Calculated properties

Si7Ge (P-43m) was studied in DFT-PBEsol, where its calculated smallest direct gap equals 0.266 eV.
Pb3GeSn2 (P3m1) was studied in DFT-PBEsol (remark: doubtful: it includes the strain energy of another functional's geometry), where its formation energy equals 0.21 eV/atom.
ReSTe (R3m) was studied in PBE+D3(BJ), where its density of states within about 0.2 eV of the Fermi level equals 0.809 states/eV per atom, its mean Fermi velocity equals 2.923 10⁵ m/s, its shear modulus (Hill average) equals 23.52 GPa, its Young's modulus (Hill average) equals 61.69 GPa, its elastic constant C11 equals 135.9 GPa and its elastic constant C12 equals 18.69 GPa.
Mo2W2Se7Te (P3m1) ((0001) in-plane biaxial strain of -4.5%) was studied in PBE+D3(BJ), where its lattice constant a equals 3.156 Å, its lattice constant c equals 26.27 Å, its density equals 9.086 g/cm³, its mean distance to the nearest neighbour equals 2.525 Å, its shortest distance from Mo to its first shell of neighbours equals 2.497 Å and its longest distance from Mo to its first shell of neighbours equals 2.689 Å.
Within DFT-r2SCAN, NaLaHf2O6 (Imm2) is found to have a calculated band gap of 4.67 eV.
Ta2O5 (Cmmm) (+4.5% shear strain between [010] and [100]) was studied in DFT-PBE (remark: doubtful), where its electron effective mass equals 0.49 m_e.
In the lab, PbTiO3 (Pm-3m) shows a = 3.96 Å (cubic perovskite). In the lab, PbTiO3 (P4mm) shows a density of 7.9 g/cm³ (single crystal). Within DFT-PBE, cubic perovskite lead titanium oxide is found to have a density of 8.050 g/cm³, a mean distance to the nearest neighbour of 2.149 Å, a lattice constant a of 3.969 Å and a mean distance from the Ti site to its 6 nearest neighbours of 1.984 Å.
Al2B2N3Sb (P3m1) was studied in PBE+D3, where its density of states within about 0.4 eV of the Fermi level equals 0.110 states/eV per atom.
Experiment gives unstrained BeO (P63mc) a volume of 6.90 Å³/atom (diffraction). Within Tersoff (force field), α-beryllia ((0001) in-plane biaxial strain of +0.5%) is found to have a volume of 7.5 Å³/atom.
BiIn2Au2 (P3m1) was studied in PET-OMat-S (machine-learned potential), where its lowest optical phonon at the zone centre (negative if imaginary) equals 15.09 cm⁻¹.
When Mg0.5Zn0.5O (alloy) is measured, the band gap is 4.5 eV (film). ZnMgO2 (P3m1) was studied in HSE06@PBE, where its calculated band gap equals 3.31 eV.
AlGa5PAs5 (P3m1) was studied in revPBE (remark: doubtful: it includes the strain energy of another functional's geometry), where its formation energy equals -0.38 eV/atom.
When Si3N4 (P31c) is measured, the highest zone-centre phonon is 1034 cm⁻¹ (powder, Raman spectroscopy at room temperature). α-Si3N4 (P31c) was studied in DFT-PBEsol (remark: without LO-TO splitting), where its highest zone-center phonon equals 1013 cm-1.
Measurements on AlPO4 (P3121) find a volume of 12.86 Å³/atom (diffraction). Within DFT-PBEsol, AlPO4 (P21) is found to have a volume of 15.9 Å³/atom.
Within PBE0, In8SeSTe6 (Cmm2) (+2% uniaxial strain along [001]) is found to have a calculated smallest direct gap of 1.188 eV.
In the lab, unstrained Al2BaB2O7 (R32) shows a = 5.001, c = 24.378 Å. Within DFT-PBEsol, Al2BaB2O7 (R32) ((0001) in-plane biaxial strain of -3%) is found to have a lattice constant a of 4.866 Å, a lattice constant c of 25.40 Å, a density of 3.107 g/cm³, a mean distance to the nearest neighbour of 1.556 Å, a shortest distance from O to its first shell of neighbours of 1.370 Å and a longest distance from O to its first shell of neighbours of 1.684 Å.
Within CHGNet 0.3.0 (machine-learned potential), NiCoNa2O4 (P-3m1) ((0001) in-plane biaxial strain of -0.8%) is found to have an energy relative to the unstrained cell of 0.884 meV/atom and a mean in-plane stress, positive in tension of -1.595 GPa.
Ni4Co2RuMn (Pmm2) was studied in PET-OMat-S (machine-learned potential), where its volume equals 11.5 Å³/atom.
Sc2LiNaTe4 (P4/mmm) was studied in DFT-PBE, where its volume equals 26.6 Å³/atom.
VHfO4 (P4/mmm) (at a pressure of 12 GPa) was studied in DFT-PBE, where its magnetic moment equals 0.17 μB/atom.
Within AM05, Zn4Mn3Ta (Cmmm) is found to have a magnetic moment of 0.99 μB/atom.
RbK2CrF7 (P4/mbm) was studied in PBE+U, where its formation energy equals -2.97 eV/atom.
Within DFT-PBE, WVSe2Te2 (P3m1) (keeping the NbWSe2Te2 lattice) is found to have a density of states within about 0.4 eV of the Fermi level of 0.304 states/eV per atom, a spin polarisation near the Fermi level of -25.31 % and a largest spin moment on one atom of 1.226 μB.
Within DFT-PBEsol, Co2ZnS4 (Fd-3m) ((110)-plane biaxial strain: +2.4%, cell clamped out of plane) is found to have a calculated band gap of 0.44 eV.